Computed values

1T-hafnium diselenide (space group P-3m1) (-3.6% biaxial strain in the (0001) plane) was studied in r²SCAN+D3(BJ)+SOC, where its volume per atom equals 23.7 Å³ per atom.

Within r²SCAN+rVV10, NiAsTe (space group Pmn2_1) is found to have a volume per atom of 19.2 Å³ per atom.

PdSnSe3 (space group C2/m) was studied in optB88-vdW, where its volume per atom equals 27.7 Å³ per atom.

Cu7Te (space group Fm-3m) was studied in vdW-DF3-opt1, where its volume per atom equals 13.1 Å³ per atom.

ordered In0.2Ga0.8Sb (space group R3m) (at 1.5 GPa) was studied in r2SCAN meta-GGA, where its volume per atom equals 29.3 Å³ per atom.

Within rMS-RPBEl, InGa3BBi5 (space group R3m) is found to have a volume per atom of 31.6 Å³ per atom.

Within r²SCAN-L, In3SbSe2 (space group I4/mmm) (+0.8% uniaxial strain along [110]) is found to have a volume per atom of 26.6 Å³ per atom.

FeSi2 (space group P4/mmm) was studied in MS2, where its volume per atom equals 12.3 Å³ per atom. Experiment gives it a volume of 12.88 Å³/atom (diffraction).

Within TPSSh, Cu3N (space group Pm-3m) is found to have a volume per atom of 13.8 Å³ per atom. Experiment gives it a volume of 13.87 Å³/atom (diffraction).

Cs5CuSb2 (space group R-3m) was studied in HSE06 hybrid DFT, where its volume per atom equals 45.5 Å³ per atom.

Within r²SCAN-L, Co2Al2Si (space group P-3m1) is found to have a volume per atom of 12.7 Å³ per atom.

AlZr3Ti2 (space group P4/mmm) was studied in DFT-LDA, where its volume per atom equals 18.8 Å³ per atom.